Calculated properties

Calculations on sphalerite ZnTe (uniaxial strain ε = +3% along [111]) with DFT-PBE yield a mean electron mass of 0.09 m_e. When unstrained ZnTe (F-43m) is measured, the electron mass is 0.13 m_e. Calculations on wurtzite AlN (P6₃mc) (uniaxial strain ε = -0.75% along [11-20]) with MEAM (force field) yield an energy relative to the unstrained cell of 0.353 meV/atom and a uniaxial stress, positive in tension of -1.477 GPa. With DFT-PBEsol, we obtain for ordered Hf₀.₅Zr₀.₅C (I4₁/amd) an energy of formation of -0.97 eV/atom. Calculations on ceria (CeO₂) (uniaxial strain ∥ [111]: +2%, transverse dimensions constant) with DFT-PBEsol yield a mean distance to the nearest neighbour of 2.343 Å, a shortest distance from Ce to its first shell of neighbours of 2.343 Å and a longest distance from Ce to its first shell of neighbours of 2.382 Å. Calculations on Al₃P₂N (P3m1) with PET-OMat-S (machine-learned potential) yield a bulk modulus of 95 GPa. Calculations on Pt2Si (I4/mmm) (at 3 GPa) with DFT-PBEsol yield a change in volume of -1.270 %. With PBE+D3(BJ), we obtain for CaSi₂ (I4/mmm) a density of states within about 0.2 eV of the Fermi level of 0.401 states/eV per atom and a mean Fermi velocity of 6.795 10⁵ m/s. With PET-MAD-S 1.6 (machine-learned potential), we obtain for Ti₂NbVN₄ (Cmmm) a volume of 9.6 Å³/atom. Calculations on TiSiC₂ (R3m) (uniaxial strain ε = -1% along [1-100]) with PBEsol on HSE06 bands+SOC yield a hole mobility at 300 K (mean over directions) of 50.02 cm²/(V s), a hole mobility at 300 K (along the stress) of 36.26 cm²/(V s) and a hole mobility at 300 K (across the stress, on average) of 56.90 cm²/(V s). Calculations on NbRuNiAl (P4mm) with MACE-MPA-0 (machine-learned potential) (remark: without LO-TO splitting) yield a top optical phonon of 284 cm-1. With DFT (LDA), we obtain for B3 AlSb a volume of 28.4 Å³/atom. As measured, it has a volume of 28.86 Å³/atom (diffraction). With DFT-PBEsol, we obtain for CsCl-type ScCu (keeping the ScPt lattice) (remark: doubtful) a mean Fermi velocity of 4.842 10⁵ m/s. With DFT-PBEsol, we obtain for NiB (Cmcm) a lattice constant a of 2.894 Å, a lattice constant b of 7.302 Å, a lattice constant c of 2.968 Å, a density of 7.360 g/cm³, a mean distance to the nearest neighbour of 1.934 Å and a shortest distance from B to its first shell of neighbours of 1.787 Å. When NiB (Cmcm) is measured, a = 2.93 Å (oC8, on the paper's own axes) and the density is 7.13 g/cm³ (CrB type). Calculations on Nb₂WCN₂ (P3m1) with DFT-r2SCAN yield an elastic constant C33 of 826.3 GPa, an elastic constant C44 of 240.5 GPa, a Drude plasma energy (mean over directions) of 1.685 eV, a Drude plasma energy (in the basal plane) of 1.840 eV, a Drude plasma energy (along c) of 1.323 eV and a resistivity times mean free path, ρλ (mean over directions) of 53.41 10⁻¹⁶ Ω m². Calculations on Rb₃NbO₈ (I-42m) with DFT-PBEsol yield a mean electron mass of 1.99 m_e. With PET-OMAD-S (machine-learned potential), we obtain for InGaB₂N₄ (I-4) an elastic constant C44 of 191.3 GPa, a Poisson's ratio (Hill average) of 0.256, a longitudinal speed of sound in a polycrystal of 8.431 km/s, a transverse speed of sound in a polycrystal of 4.831 km/s and an elastic Debye temperature of 770.6 K. Calculations on InGaAlP₃ (P3m1) with GFN1-xTB (tight binding) yield a lowest optical phonon at the zone centre (negative if imaginary) of 50.46 cm⁻¹. With DFT-r2SCAN, we obtain for TaHf₂N₃ (P-6m2) an energy of formation of -1.41 eV/atom. With DFT-r2SCAN, we obtain for ordered Cd₀.₅Zn₀.₅S (R3m) (remark: doubtful: it includes the strain energy of another functional's geometry) an energy of formation of -0.85 eV/atom. Calculations on quartz (SiO₂) (P3₁21) (biaxially strained by -1.2% in the (0001) plane) with non-SCC DFTB (tight binding) yield an energy relative to the unstrained cell of 0.886 meV/atom and a mean in-plane stress, positive in tension of -0.965 GPa. Calculations on HfNbCSi (P4/mmm) with DFT-r2SCAN yield a density of states within about 0.2 eV of the Fermi level of 0.422 states/eV per atom and a mean Fermi velocity of 5.245 10⁵ m/s. Calculations on lime (CaO) (uniaxial strain ∥ [001]: +3%, transverse dimensions constant) with DFT-PBE yield a computed smallest direct gap of 3.982 eV. In experiments on unstrained CaO (NaCl structure, Fm-3m), the smallest direct gap is 6.88 eV (2 K, at X). Calculations on InAlSb2 (P-4m2) (-2.25% biaxial strain in the (001) plane) with PET-OMAD-S (machine-learned potential) yield a mean lattice thermal conductivity at 300 K of 11.05 W/(m K), a lattice thermal conductivity across the c axis at 300 K of 11.41 W/(m K), a lattice thermal conductivity along the c axis at 300 K of 10.34 W/(m K) and a mean lattice thermal conductivity at 300 K with a single isotope of each element of 11.12 W/(m K). With DFT-PBEsol, we obtain for TlYS₂ (R-3m) an elastic Debye temperature of 252.3 K. Calculations on LiTlGe (F-43m) with PET-OMAD-S (machine-learned potential) yield a longitudinal speed of sound in a polycrystal of 3.132 km/s, a transverse speed of sound in a polycrystal of 1.721 km/s and an elastic Debye temperature of 203.7 K. Calculations on Ta (Im-3m) (at 16 GPa) with PET-OMAD-S (machine-learned potential) yield a shear modulus (Hill average) of 34.87 GPa, a Young's modulus (Hill average) of 99.67 GPa, an elastic constant C11 of 272.7 GPa, an elastic constant C12 of 216.0 GPa, an elastic constant C44 of 40.01 GPa and a Poisson's ratio (Hill average) of 0.429. When Ta (bcc (A2), Im-3m) at ambient pressure is measured, the shear modulus is 69 GPa. When Ta (bcc, Im-3m) at ambient pressure is measured, the C12 is 158 GPa (single crystal), the C44 is 81.8 GPa (single crystal, 300 K, adiabatic) and the Poisson's ratio is 0.342. When Ta (body-centered cubic, Im-3m) at ambient pressure is measured, the Young's modulus is 186 GPa (298 K). When Ta (cubic, Im-3m) at ambient pressure is measured, the C11 is 260.23 GPa (single crystal, 298 K). Calculations on RhO₂ (P4₂/mnm) (keeping the IrO₂ lattice) with DFT-PBEsol (remark: doubtful; without LO-TO splitting) yield a top optical phonon of 705 cm-1. With DFT-PBEsol, we obtain for AgLi (I4₁/amd) a density of states within about 0.2 eV of the Fermi level of 0.318 states/eV per atom, a mean Fermi velocity of 8.873 10⁵ m/s, a shear modulus (Hill average) of 20.58 GPa, a Young's modulus (Hill average) of 54.68 GPa, an elastic constant C11 of 60.53 GPa and an elastic constant C12 of 42.87 GPa. Calculations on ordered Sc₀.₅Ga₀.₅N (R-3m) (under an applied pressure of 16 GPa) with PET-OMat-S (machine-learned potential) yield a mean lattice thermal conductivity at 300 K of 20.01 W/(m K), a lattice thermal conductivity across the c axis at 300 K of 20.93 W/(m K), a lattice thermal conductivity along the c axis at 300 K of 18.19 W/(m K) and a mean lattice thermal conductivity at 300 K with a single isotope of each element of 20.22 W/(m K). Calculations on delafossite CuInO₂ (under an applied pressure of 1.5 GPa) with DFT-PBE yield a computed band gap of 0.28 eV. With LAK, we obtain for ordered Ge₀.₅Si₀.₅O₂ (I-4) a mean electron mass of 0.51 m_e. With DFT-PBEsol, we obtain for rock-salt NbC (Fm-3m) (uniaxial strain ε = +1.5% along [001]) a volume of 11.1 Å³/atom. As measured, unstrained NbC (Fm-3m) has a volume of 11.16 Å³/atom (diffraction).